Calculated properties

* PtSTe in F-43m, #216: r2SCAN meta-GGA mass density 7.797 g/cm^3, average distance from each atom to its closest neighbor 2.503 Å, a 10.65 Å, avg. NN distance at the Pt site (3 neighbors) 2.420 Å
* WAl5 in R32: OFR2 density of states within about 0.2 eV of the Fermi energy 0.261 states/eV per atom
* SnAl₂Pd₉ in P-3m1, #164: GGA-PBEsol (remark: doubtful: the cell and its end members may not have kept one structure) mixing enthalpy with respect to Pm-3m Pd₃Sn and Pm-3m Pd₃Al 11.66 meV atom⁻¹
* Zr5Al2 in C2/m, at 6 GPa: r2SCAN meta-GGA average volume per atom 20 Å³ per atom
* Y3AuZn2 in P-3m1: GGA-PBEsol density of states within about 0.2 eV of the Fermi energy 0.802 states/eV per atom, G_VRH 35.28 GPa, VRH-averaged elastic modulus E 91.77 GPa, C11 129.6 GPa, C12 53.45 GPa, C13 48.63 GPa
* Mg₅CaAs₄ in P-3m1, #164, ε_biax = -3% in the (10-10) plane: HSE12 (remark: without LO-TO splitting) highest Γ-point phonon frequency 306 cm^-1
* Au4In2Sn3BiSb2 in I-42m: DFT-LDA average volume per atom 25 Å³ per atom
* Sr2Ca2Bi2S in I4/mmm, -1.5% uniaxial strain along [001]: r2SCAN meta-GGA strain energy per atom 2.052 meV atom⁻¹, uniaxial stress (+ tensile, − compressive) -1.313 GPa
* SbSe₂S₃F in P1, #1, in the unit cell of AsSe₂S₃F: HISS computed E_g 1.5 eV
* ordered Hf₀.₅Zr₀.₅Au in P4mm, #99: optB88-vdW density of states within about 0.2 eV of the Fermi energy 0.517 states/eV per atom, ⟨v_F⟩ 4.727 10⁵ m/s
* ordered Mg₀.₅Zn₀.₅O in Pmn2₁, #31: HSE06 hybrid DFT computed smallest direct gap 3.502 eV; vs experiment: Mg0.5Zn0.5O (alloy, P63mc): band gap = 4.5 eV (film)
* Ag₃Pt in C2/m, #12: GGA-PBEsol density of states within about 0.2 eV of the Fermi energy 0.352 states/eV per atom, ⟨v_F⟩ 8.207 10⁵ m/s, G_VRH 45.06 GPa, VRH-averaged elastic modulus E 123.2 GPa, Hill-averaged Poisson ratio 0.366, longitudinal sound velocity v_l (polycrystalline) 3.999 km/s
* La₂SeO₅ in Aem2, #39: r2SCAN+D3(BJ) (remark: without LO-TO splitting) highest Γ-point phonon frequency 821 cm^-1
* Sn₃Cu₄Au in Pmm2, #25: HISS+SOC density of states within about 0.4 eV of the Fermi energy 0.315 states/eV per atom
* Li2Al2SSe3 in C2: r2SCAN50 average volume per atom 22 Å³ per atom
* Cs₂TeO₄ in I4/mmm, #139: GGA-PBEsol (remark: doubtful: it relaxed to a cell whose proportions differ from the given one's by over 8%) ε(0) 20
* CuKO in I4/mmm, #139: r2SCAN+rVV10 computed smallest direct gap 1.699 eV
* Ti3MnFe2 in P4/mmm, at 2 GPa: PET-OMat-S (machine-learned potential) average volume per atom 13 Å³ per atom
* ZnHg₂CdTe₄ in R3m, #160: DFT-LDA average volume per atom 32 Å³ per atom
* InAg₅ in R32, #155: HSE06 hybrid DFT average volume per atom 18 Å³ per atom
* Ba3SrGa4Si4 in P-6m2: r2SCAN meta-GGA density of states within about 0.4 eV of the Fermi energy 0.400 states/eV per atom
* La2IrAg in P4/mmm: r2SCAN meta-GGA average volume per atom 25 Å³ per atom
* CdK₂GeS₄ in C2, #5: HSE06 hybrid DFT electron band mass 0.35 mₑ
* Al₃Rh₂Nb in P4/mmm, #123, ε_biax = -2% in the (001) plane: HSE06 hybrid DFT lowest optical-branch frequency at the BZ center (negative for an imaginary mode) 119.8 cm^-1